Sc4ZrIn3 in I4/mmm
functional: r2SCAN
nearest neighbours (Sc–In): 3.11 Å
nearest neighbours (Sc–Zr): 3.17 Å

BaGe$_{2}$As$_{2}$ in P4$_{2}$mc
functional: HSE06
theoretical least direct gap: 0.89 eV
theoretical band gap with spin-orbit coupling: 0.70 eV

C$_{17}$H$_{20}$N$_{2}$O in P1
functional: r²SCAN+rVV10
mean electron mass: 6.30 m_e

Ag$_{3}$IrBr$_{2}$F$_{6}$ in C2/m
functional: r2SCAN
largest spin moment within a sphere: 0.71 μB

Sr$_{2}$YWO$_{6}$ in C2/m
functional: r²SCAN+U
hole mass (at 3° from c): 3.9 m_e
hole mass (along b): 4.0 m_e
hole mass (at 3° from the normal to the bc plane): 36 m_e

CaLaRhGe$_{2}$ in C2/m
functional: r2SCAN
nearest neighbours (Ge–Ge): 2.47 Å
nearest neighbours (Rh–Ge): 2.48 Å
nearest neighbours (La–Rh): 3.01 Å
nearest neighbours (Ca–Ge): 3.08 Å

Rb$_{3}$SiF$_{7}$ in P4/mbm
functional: r2SCAN
energy of formation: -3.3 eV/atom

NaTl$_{2}$PaS$_{4}$ in P2/m
functional: r²SCAN+rVV10
mean electron mass: 2.80 m_e

Bi2Fe4O9 in Pbam
functional: r²SCAN+U
gap slope with pressure: -10.5 meV/GPa
theoretical gap slope with log volume: 0.91 eV
theoretical least direct gap slope with log volume: 0.78 eV
log moment slope with log volume: 0.06
hydrostatic bulk modulus: 87.0 GPa
expt.: bulk modulus = 74 GPa (X-ray diffraction in a diamond anvil cell)

FeAl$_{2}$(PO$_{4}$)$_{3}$ in P1
functional: r²SCAN+U
nearest neighbours (P–O): 1.53 Å
nearest neighbours (Al–O): 1.74 Å
nearest neighbours (Fe–O): 1.86 Å

cesium dichloroiodide in R$\bar{3}$m
functional: r²SCAN+rVV10
shear modulus: 8.7 GPa
Young's modulus: 22.0 GPa
Poisson ratio: 0.27
density: 4.01 g/cm³
hydrostatic bulk modulus: 15.7 GPa
universal anisotropy index: 0.83
expt.: density = 3.86 g/cm³

SbAsTe$_{3}$ in C2/m
functional: r²SCAN+rVV10
energy above hull: 16 meV/atom
cohesive energy: 2.73 eV/atom
density: 6.12 g/cm³
formation energy with spin-orbit coupling: -0.044 eV/atom

La$_{4}$AuGe in Pnma
functional: r2SCAN
electrons per atom (filled shells, La 5d): 2.2
band centre from the Fermi level (filled shells, La 5d): -1.47 eV
electrons per atom (filled shells, La 4f): 0.1
band centre from the Fermi level (filled shells, La 4f): -1.23 eV
electrons per atom (filled shells, Au 5d): 9.4
band centre from the Fermi level (filled shells, Au 5d): -4.91 eV

Tl$_{2}$(SeO$_{3}$)$_{3}$ in P2$_{1}$/c
functional: r²SCAN+rVV10
electrons per atom (filled shells, O 2p): 4.8
band centre from the valence band top (filled shells, O 2p): -2.40 eV

Nb$_{6}$CP$_{2}$ in C2/m
functional: r2SCAN
theoretical band gap: 0.0 eV

molybdenum nickel boride in Immm
functional: r2SCAN
colour CIELAB (L*): 79
colour CIELAB (a*): 0.00
colour CIELAB (b*): 3
colour CIELAB (C*): 3

Sr$_{5}$Cu$_{2}$O$_{8}$ in I4/mmm
functional: r2SCAN
mean Bader charge (Sr): 1.58 e
mean Bader charge (Cu): 1.14 e
mean Bader charge (O): -1.27 e

ZrPd$_{15}$In$_{4}$ in P4/mmm
functional: r2SCAN
resistivity times mean free path along worst axis: 32.5 ×10⁻¹⁶ Ω m²

In$_{3}$VO$_{7}$ in Cmcm
functional: r2SCAN
distance to the next valence band: 0.00 eV

Zr$_{8}$N$_{7}$ in C2/m
functional: r2SCAN
permittivity at 633 nm (ε1): -16
permittivity at 633 nm (ε2): 15

AlPO4 in P6222
functional: r2SCAN
hole mass (in the ab plane): 7.7 m_e
hole mass (along c): 3.1 m_e

Ti$_{2}$Ta$_{5}$Nb in I4/mmm
functional: r2SCAN
volume: 18 Å³/atom

cubic double perovskite barium zinc tungstate
functional: HSE06
theoretical band gap: 4.5 eV

Na3CuO3 in P42/mnm
functional: r2SCAN
electron density of states mass: 13 m_e
effective density of conduction states at 300 K: 1.2e+21 per cm³
distance to the next conduction band: 0.00 eV
hole mass: 18 m_e
hole density of states mass: 18 m_e
effective density of valence states at 300 K: 1.9e+21 per cm³